We ran HSE06@PBE on Li4ClF3 in Pm-3m and found that its theoretical electronic band gap is 9.1 eV. When Ga substituting for Al in InAlP2 in P-4m2 (1 in 8) is calculated with PBE0@PBE, the theoretical largest E_g near the Fermi energy is 2.855 eV and the theoretical electronic gap between occupied and empty levels is 2.855 eV. When In0.5Al0.5P (zincblende random alloy, F-43m) is measured, the smallest direct gap is 2.6 eV (film, low-temperature optical absorption). When a (001) surface slab of AlAs (aluminum arsenide) (about 8 Å thick) is calculated with DFT (PBE), the theoretical electronic band gap is 0.0 eV. We ran DFT (PBEsol) on HfZrCN in R3m and found that its cell parameter a is 3.241 angstrom, its cell parameter along the c axis is 15.89 angstrom, its ρ is 10.20 g cm⁻³, its ⟨d_NN⟩ is 2.281 angstrom and its minimum nearest-neighbour distance is 2.271 angstrom. When a neutral vacancy on the nitrogen sublattice (V_N) in B1 zirconium nitride (32-atom cell, Zr-rich) is calculated with AM05 (remark: doubtful: it includes the strain energy of another functional's geometry), the E_form is -0.3 eV. We ran PET-MAD-S 1.6 (machine-learned potential) on zinc on the gallium site (Zn_Ga) (site 1 of 2) in defect chalcopyrite mercury gallium telluride (1 in 10) and found that its substitution energy is 0.3 eV. When the cubic scandium nitride(001) surface (13.6 Å film) is calculated with DFT (PBE), the average DOS within approximately ±0.2 eV of the Fermi level is 0.015 states/eV per atom. When a neutral Cr vacancy in CrMnB2 in Amm2 (24-atom cell) is calculated with DFT (PBEsol), the average displacement of first-nearest-neighbor atoms away from the defect site is -0.042 angstrom and the greatest distance moved by any host atom is 0.057 angstrom. We ran DFT (PBE) on hydrogen on the nitrogen site (H_N) (next to 2 Nb and 4 Ti) in orthorhombic Ti₂NbVN₄ in Pmmm, No. 47 (12.5% H) and found that its average DOS within approximately ±0.4 eV of the Fermi level is 0.566 states/eV per atom. When monoclinic Ge₄S₂SeTe in Pm, No. 6 is calculated with rVV10, the shear modulus (VRH average) is 15.36 GPa, the isotropic Young's modulus in the Voigt–Reuss–Hill (VRH) scheme is 38.86 GPa and the Voigt-Reuss-Hill Poisson ratio ν_VRH is 0.265. When the (001) surface of monoclinic InGaO3 in C2/m (11.8 Å film) is calculated with DFT (PBE), the ionization potential (IP) is 6.6 eV. When the (110) surface of zinc-blende InSb in F-43m (9.2 Å film) is calculated with DFT (PBEsol), the ionization potential (IP) is 4.6 eV. Measurements on the (110) surface of InSb (F-43m) find an ionisation energy of 4.77 eV (single crystal, (110) face, photoelectric threshold). When the rhombohedral InGaS₃(11-20) surface in R3c, No. 161 (12.7 Å film) is calculated with r²SCAN+D3(BJ)-ATM, the ionization potential (IP) is 6.9 eV. We ran PET-OMat-S (machine-learned potential) on orthorhombic MnFePdNi in Ama2, No. 40 and found that its formation energy per atom is 0.0 eV/atom. When the (001) surface of YNbO4 in P2/c (5.3 Å film) is calculated with SevenNet-l3i5 (machine-learned potential), the γ_surf is 0.7 J/m². We ran rSCAN on the (0001) facet of hexagonal In (indium) in P6₃/mmc, No. 194 (8.1 Å film) and found that its average DOS within approximately ±0.2 eV of the Fermi level is 0.469 states/eV per atom. We ran PBE+D3(BJ) on a neutral vacancy on the tellurium sublattice (V_Te) (next to 3 Tl) in rhombohedral TlGaGe₂Te₂ in R3m, No. 160 (24-atom cell, from the pure elements) and found that its E_form is 0.9 eV. We ran DFT (PBEsol) on orthorhombic Ti₂N₂O in Cmc2₁, No. 36 (remark: without LO-TO splitting) and found that its top zone-centre optical mode is 870 cm⁻¹. When a neutral vacancy on the nitrogen sublattice (V_N) (site 2 of 3) in orthorhombic Hf₃Zr₂N₅ in Immm, No. 71 (30-atom cell, from the pure elements) is calculated with DFT (PBEsol), the E_form is 3.5 eV. When cubic SrCaTi₂O₆ in Fm-3m, No. 225 is calculated with DFT (PBE), the mean atomic volume is 12 A^3/atom. We ran DFT (PBEsol) on the hexagonal ZrMoN₂(11-20) surface in P-6m2, No. 187 (8.8 Å film) and found that its work function Φ is 3.8 eV. When tetragonal Ni₆GaSi in P4/mmm, No. 123 is calculated with revTPSS (remark: doubtful), the average DOS within approximately ±0.4 eV of the Fermi level is 0.662 states/eV per atom and the DOS spin polarization near E_F is -30.14 %. When a sheet of CdGeBr6 in R3 (1 layer) is calculated with HSE06@PBE, the electron affinity is 5.1 eV. We ran DFT (PBE) on trigonal Si₆Sn₅Ge in P31m, No. 157 and found that its polycrystalline transverse sound velocity is 2.988 km/s and its elastic-constant Debye temperature T_D is 328.0 K. When the orthorhombic PdNiSi₂(010) surface in Pmc2₁, No. 26 (11.9 Å film) is calculated with MACE-MPA-0 (machine-learned potential), the γ_surf is 1.7 J/m². When a neutral Al vacancy in La2CrAlO6 in R-3 (40-atom cell) is calculated with WC, the theoretical largest E_g near the Fermi energy is 1.179 eV and the theoretical electronic gap between occupied and empty levels is 0.000 eV. We ran r²SCAN+D3(BJ) on trigonal Hf₂ZrS₃Se₃ in P3m1, No. 156 and found that its theoretical largest E_g near the Fermi energy is 0.913 eV and its theoretical electronic gap between occupied and empty levels is 0.913 eV. We ran HSE06@PBE on a freestanding sheet of monoclinic ZrPtS₂Se₂ in Pm, No. 6 (2 layers) and found that its theoretical direct gap E_g,dir is 1.216 eV. When hexagonal ScAl₂P₃ in P-6m2, No. 187 is calculated with DFT (PBE), the theoretical electronic band gap is 0.0 eV. When cubic Au (gold) in Fm-3m, No. 225 is calculated with DFT (PBEsol), the directionally averaged bare plasma frequency is 8.928 eV, the orientationally averaged ρλ figure of merit is 8.369 10⁻¹⁶ Ω m², the Voigt-Reuss-Hill Poisson ratio ν_VRH is 0.435, the polycrystalline longitudinal sound velocity is 3.272 km/s, the polycrystalline transverse sound velocity is 1.109 km/s and the elastic-constant Debye temperature T_D is 146.0 K. Measurements on it find a plasma energy of 9.01 eV (unscreened Drude value), a Poisson's ratio of 0.44 (fcc), a longitudinal speed of sound of 3240 m/s, or 3.24 km/s (293 K, hard-drawn), a transverse speed of sound of 1200 m/s (293 K, hard-drawn) and a Debye temperature of 170 K (fcc, 298 K). When Fe3Sn in P63/mmc is calculated with DFT (PBEsol), the average DOS within approximately ±0.4 eV of the Fermi level is 0.768 states/eV per atom, the DOS spin polarization near E_F is -25.50 % and the largest on-site spin moment is 2.211 μ_B. Experiment gives it an ordered moment of 2.2 μB (for Fe, saturation magnetisation). We ran DFT (PBEsol) on a neutral O vacancy (site 3 of 5) in KLi4NbO5 in P-1 (44-atom cell, from the pure elements) and found that its E_form is 6.4 eV.